Calculated properties

Br2CsLi in P4/nmm; DFT-PBEsol; atomic volume 32.1 A^3/atom
costibite cobalt antimony sulfide; DFT (LDA); atomic volume 16.3 A^3/atom [expt.: volume 17.15 Å³/atom (diffraction)]